Simulation summary

Within rev-vdW-DF2, AlBNAs [No. 156] is found to have a formation energy of 0.03 eV per atom. Within PET-OMat-S (machine-learned potential), GeSi3 [C2/m] (at 2 GPa) (remark: without LO-TO splitting) is found to have a highest zone-center phonon frequency of 506 cm⁻¹. In the lab, Si0.75Ge0.25 (diamond-type random alloy, Fd-3m) shows a highest zone-centre phonon of 502 cm⁻¹ (film, 300 K, Raman scattering). Within PW91, ordered Hf0.25Zr0.5Ti0.25O2 [No. 21] is found to have a calculated band gap of 2.92 eV. SiC7 [No. 215] (+2.4% biaxial strain in the (001) plane) was studied in GGA-PBE, where its volume equals 7.2 Å³ per atom. Na2Cu2WO6 [No. 12] was studied in r2SCAN+rVV10 (remark: doubtful: it includes the strain energy of another functional's geometry), where its formation energy equals -1.66 eV per atom. alpha-Ga2O3 [R-3c] (-0.8% biaxial strain in the (0001) plane) was studied in HSE06@PBE, where its calculated band gap equals 4.53 eV. As measured, unstrained Ga2O3 (α, corundum, R-3c) has a band gap of 5.1 eV. Within PET-OMAD-S+D3(BJ) (machine-learned potential), alpha-titanium nitride bromide (+0.75% biaxial strain in the (001) plane) (remark: without LO-TO splitting) is found to have a highest zone-center phonon frequency of 623 cm⁻¹. NiO [P63/mmc] was studied in GGA-PBEsol, where its net magnetic moment equals 0.17 μB per atom. NaCu3O2 [No. 166] was studied in MACE-MPA-0 (machine-learned potential), where its elastic constant C44 equals 5.95 GPa, its Poisson's ratio (Hill average) equals 0.458, its longitudinal speed of sound in a polycrystal equals 4.147 km/s, its transverse speed of sound in a polycrystal equals 1.155 km/s and its elastic Debye temperature equals 159.8 K. Within GGA-PBE, CoFeNi2 [P4mm] (-2% uniaxial strain along [001]) is found to have a density of states within about 0.2 eV of the Fermi level of 1.013 states/eV per atom, a mean Fermi velocity of 2.815 10⁵ m/s, a spin polarisation near the Fermi level of -67.41 %, a largest spin moment on one atom of 2.600 μB, an energy relative to the unstrained cell of 2.626 meV/atom and a uniaxial stress, positive in tension of -3.370 GPa. Within GGA-PBE, FeCoNi [Imm2] (+1% biaxial strain in the (001) plane) is found to have a longest distance from Fe to its first shell of neighbours of 2.535 Å and a strain normal to the (001) plane of -0.671 %. Within r²SCAN, cubic cobalt(II) oxide [No. 225] (on the lattice of FeO) is found to have a net magnetic moment of 1.50 μB per atom. Within CHGNet 0.3.0 (machine-learned potential), magnesium titanate [No. 74] is found to have a lowest optical phonon at the zone centre (negative if imaginary) of -209.4 cm⁻¹. Within DFT-LDA, Ti5CN4 [C2/m] (+0.75% shear strain between [001] and [010]) is found to have a density of states within about 0.2 eV of the Fermi level of 0.334 states/eV per atom, an energy relative to the unstrained cell of 0.391 meV/atom and a shear stress of 1.822 GPa. NbMo3Se8 [Pmm2] (-2.25% biaxial strain in the (001) plane) was studied in PBE+D3(BJ), where its energy relative to the unstrained cell equals 9.282 meV/atom and its mean in-plane stress, positive in tension equals -3.355 GPa. Within MACE-MPA-0 (machine-learned potential), RuNbO4 [Cmmm] (+0.75% shear strain between [100] and [010]) is found to have an energy relative to the unstrained cell of 0.055 meV/atom and a shear stress of 0.208 GPa. L10 NiFe [No. 123] (-2% biaxial strain in the (001) plane) was studied in r²SCAN, where its net magnetic moment equals 1.68 μB per atom. Experimentally, unstrained Fe0.5Ni0.5 (alloy, Fm-3m) has a saturation moment per atom of 1.69 μB (experimental value quoted from Swartzendruber et al.). Within WC, RuCoPtNi [Pmmm] (on the lattice of FeCoPtNi) is found to have a density of states within about 0.2 eV of the Fermi level of 1.560 states/eV per atom, a mean Fermi velocity of 2.833 10⁵ m/s, a spin polarisation near the Fermi level of -12.75 % and a largest spin moment on one atom of 1.109 μB. Within GGA-PBEsol, Cu3O4 [I41/amd] is found to have a density of states within about 0.4 eV of the Fermi level of 0.756 states/eV per atom. Within BKS (force field), quartz (silica) [No. 154] is found to have a volume of 12.7 Å³ per atom. Measurements on it find a volume of 12.56 Å³/atom (diffraction). Hf3TiN4 [Pmm2] (-2.25% uniaxial strain along [001]) was studied in vdW-DF, where its density of states within about 0.2 eV of the Fermi level equals 0.296 states/eV per atom. Within GGA-PBE, cubic SrHfO3 [Pm-3m] is found to have a Poisson's ratio (Hill average) of 0.246, a longitudinal speed of sound in a polycrystal of 6.348 km/s, a transverse speed of sound in a polycrystal of 3.684 km/s and an elastic Debye temperature of 502.9 K. In the lab, SrHfO3 (orthorhombic perovskite, Pnma) shows a longitudinal speed of sound of 6118 m/s (ceramic, 298 K, 91% dense, ultrasonic pulse-echo), a transverse speed of sound of 3531 m/s, or 3.531 km/s (ceramic, 298 K, 91% dense, ultrasonic pulse-echo) and a Debye temperature of 490 K (ceramic, from elastic constants, 91% dense, ultrasonic pulse-echo). titanium dioxide [No. 154] was studied in PET-OMat-S+D3(BJ) (machine-learned potential), where its volume equals 19.9 Å³ per atom. Measurements on TiO2 (P42/mnm) find a volume of 10.38 Å³/atom (diffraction). Within GGA-PBE, ScGaO3 [No. 62] is found to have an energy relative to the R3c structure of 15.12 meV/atom.